compound & space group & case & functional & remark & result & measured \\
\hline
Ta3NbO10 & Pmm2 & +1.5% uniaxial strain along [001] & DFT (PBE) & - & hole effective mass (harmonic mean over directions) 1.929 m₀; energy relative to the unstrained structure 2.337 meV/atom; axial stress under uniaxial loading (tensile positive) 3.969 GPa & - \\
rhombohedral Zn$_4$CdS$_5$ & R3m & - & Stillinger-Weber (force field) & without LO-TO splitting & ω$_{max}$(Γ) 463 cm^-1 & - \\
RuCoNi2 & F-43m & - & DFT (PBE) & - & crystallographic density D$_x$ 9.602 g/cm³; mean nearest-neighbour (NN) spacing 2.498 Å; lattice parameter a 5.768 Å; mean Ru-site bond distance (CN = 8) 2.498 Å & - \\
Sc4AlGaN6 & P4/nmm & +0.75% biaxial strain in the (100) plane & DFT (PBEsol) & - & volume 10.7 Å³/atom & - \\
trigonal Ru$_2$CoSi$_6$ & P$\bar{3}$m1 & - & SevenNet-l3i5 (machine-learned potential) & without LO-TO splitting & ω$_{max}$(Γ) 420 cm^-1 & - \\
cubic ZnCuH$_3$ & Pm$\bar{3}$m & external pressure of 6 GPa & r2SCAN+D3(BJ) & - & Fermi-level density of states 0.170 states/eV per atom & - \\
TiMoN2 & Pmm2 & - & SevenNet-l3i5 (machine-learned potential) & - & Hill shear modulus 104.8 GPa; polycrystalline Young's modulus (Hill) 277.1 GPa; isotropic Poisson ratio (VRH) 0.322; isotropic aggregate V$_P$ 7.561 km/s; polycrystalline transverse sound velocity 3.873 km/s; Debye temperature from elastic constants 595.3 K & - \\
hexagonal ReWSe$_4$ & P$\bar{6}$m2 & - & rev-vdW-DF2 & - & volume 20.4 Å³/atom & - \\
monoclinic Al$_2$InSc$_3$N$_6$ & Cm & (001) biaxial strain, ε = +0.75% & SevenNet-l3i5 (machine-learned potential) & - & volume 10.9 Å³/atom & - \\
orthorhombic PbSnSTe & Pmn2$_1$ & in the SnCdSTe lattice & rev-vdW-DF2 & - & mean nearest-neighbour (NN) spacing 2.828 Å; mean Pb-site bond distance (CN = 3) 2.808 Å & - \\
trigonal PbSi$_3$C$_3$Sn & P3m1 & - & rev-vdW-DF2 & - & lattice parameter a 3.177 Å; lattice parameter c 28.52 Å; crystallographic density D$_x$ 5.945 g/cm³; mean nearest-neighbour (NN) spacing 2.067 Å; shortest C nearest-neighbour distance 1.907 Å; largest C–ligand distance in the first coordination shell 2.196 Å & - \\
orthorhombic GaCl$_2$ & Pnna & - & DFT (PBEsol) & - & volume 26.5 Å³/atom & volume = 27.92 Å³/atom (diffraction) \\
tetragonal CoFeMn$_2$ & P4mm & (110)-plane biaxial strain: +1.5%, cell clamped out of plane & DFT (PBEsol) & - & total magnetic moment per atom 1.70 μB/atom & - \\
monoclinic Al$_4$Fe$_2$Be$_5$ & C2/m & (001)-plane biaxial strain: -3.6%, cell clamped out of plane & DFT (PBE) & - & calculated band gap E$_g$ 0.00 eV & - \\
monoclinic TaRbO$_3$ & - & uniaxially strained by +3.6% along [010] & DFT (PBEsol) & - & largest O–ligand distance in the first coordination shell 2.094 Å; average lateral strain -1.085 % & - \\
BaPbZr2O6 & P4/mmm & -0.5% biaxial strain in the (001) plane & DFT (PBE) & - & lattice parameter a 4.189 Å; lattice parameter c 8.438 Å; crystallographic density D$_x$ 6.987 g/cm³; mean nearest-neighbour (NN) spacing 2.270 Å; shortest Pb nearest-neighbour distance 2.962 Å; largest Pb–ligand distance in the first coordination shell 2.965 Å & - \\
Co7Ge2Si2 & P3m1 & - & optB88-vdW & - & density of states within about 0.4 eV of the Fermi energy 1.017 states/eV per atom; spin polarization near E$_F$ -13.47 %; highest spin magnetic moment among all atomic sites 0.620 Bohr magnetons & - \\
rhombohedral InScN$_2$ & R$\bar{3}$m & uniaxially strained by +1.2% along [1$\bar{1}$00] & DFT (PBE) & without LO-TO splitting & ω$_{max}$(Γ) 559 cm^-1 & - \\
tetragonal Ag$_2$SrSi$_2$ & I4/mmm & external pressure of 4 GPa & DFT (PBE) & - & (V − V$_0$)/V$_0$ -4.832 % & - \\
monoclinic Ni$_3$Fe$_2$Mn & P2/m & - & DFT (PBEsol) & - & density of states within about 0.2 eV of the Fermi energy 1.008 states/eV per atom; spin polarization near E$_F$ 20.62 %; highest spin magnetic moment among all atomic sites 2.458 Bohr magnetons & - \\
tetragonal In$_4$Cu & I4/mmm & - & RPBE & - & calculated band gap E$_g$ 0.00 eV & - \\
tetragonal ZrOS & P4/nmm & -3% uniaxial strain along [110] & DFT (PBEsol) & - & volume 13.2 Å³/atom & unstrained ZrOS (P213): volume = 15.40 Å³/atom (diffraction) \\
Ge3Si5 & Pmm2 & +3% biaxial strain in the (001) plane & SevenNet-0 (machine-learned potential) & - & energy relative to the unstrained structure 14.29 meV/atom; mean in-plane stress σ$_∥$ (positive = tensile) 3.481 GPa & - \\
tetragonal SnSi$_4$Ge$_5$ & I$\bar{4}$m2 & (001) biaxial strain, ε = -3.6% & DFT-LDA & - & energy relative to the unstrained structure 28.81 meV/atom; mean in-plane stress σ$_∥$ (positive = tensile) -6.109 GPa & - \\